Task: estimate the PBEsol result for rock salt indium mononitride (in the unit cell of ScN).
Answer: computed smallest direct gap 2.046 eV
In experiments on unstrained InN (wurtzite, P63mc), the band gap is 0.7 eV (298 K, approximate).

Q: What does PBEsol give for wurtzite SiGe (P63mc)?
A: The computed smallest direct gap is 0.378 eV.

Task: estimate the HSE06@PBE result for tetragonal perovskite potassium metaniobate (+1% uniaxial strain parallel to [100]).
Answer: computed smallest direct gap 4.269 eV

Q: What does HSE06 give for Ba₃ZrTi₂O₉ (Pmm2, #25) (6 GPa)?
A: The computed smallest direct gap is 3.937 eV.

Q: What does r2SCAN+D3(BJ)-ATM give for lutetium orthoniobate (P4̄m2, #115)?
A: The computed smallest direct gap is 2.358 eV.

Q: What does HSE06@PBE give for cubic spinel cadmium indium oxide (-3% (110) biaxial strain)?
A: The computed smallest direct gap is 2.407 eV.

Q: What does HSE06 give for alpha-quartz silicon(IV) oxide (-1.5% uniaxial strain parallel to [11̄00])?
A: The computed smallest direct gap is 7.903 eV.
When unstrained SiO2 (P42/mnm) is measured, the optical gap is 8.75 eV (single crystal, 290 K, optical absorption threshold).

Task: estimate the PBE result for CdZrCSe (P3m1).
Answer: computed smallest direct gap 1.105 eV

Q: What does HSE06@PBE give for MgAl2O4 (R3m)?
A: The computed smallest direct gap is 6.433 eV.

Task: estimate the LDA result for In₂SeS (P3̄m1, #164).
Answer: computed smallest direct gap 0.332 eV

Q: What does GW (G0W0 from PBE) give for Ge₅STe₄ (Cm, #8)?
A: The computed smallest direct gap is 0.872 eV.

Q: What does PBEsol give for Cs2LiGaH4F2 (C2/m) (+1% uniaxial strain along [001])?
A: The computed smallest direct gap is 2.379 eV.